1. LaAuGa<sub>6</sub> intermetallic (space group P4/mmm, No. 123), at 15 GPa: DFT (PBEsol) (remark: without LO-TO splitting) highest phonon wavenumber at q = 0 (without LO–TO splitting) 313 cm^-1
2. CdPb<sub>3</sub>S<sub>3</sub>Se (space group R3m, No. 160): r2SCAN meta-GGA (remark: without LO-TO splitting) highest phonon wavenumber at q = 0 (without LO–TO splitting) 242 cm^-1
3. AuPt2Zn (space group I-4m2), -1% biaxial strain in the (001) plane: r2SCAN meta-GGA (remark: without LO-TO splitting) highest phonon wavenumber at q = 0 (without LO–TO splitting) 174 cm^-1
4. Cu3N (space group Pm-3m), +1.6% biaxial strain in the (110) plane: DFT (PBEsol) (remark: without LO-TO splitting) highest phonon wavenumber at q = 0 (without LO–TO splitting) 685 cm^-1 [measured: Cu3N (cubic anti-ReO3, Pm-3m): highest zone-centre phonon 629.1 cm⁻¹ (film, FTIR reflectivity and transmissivity)]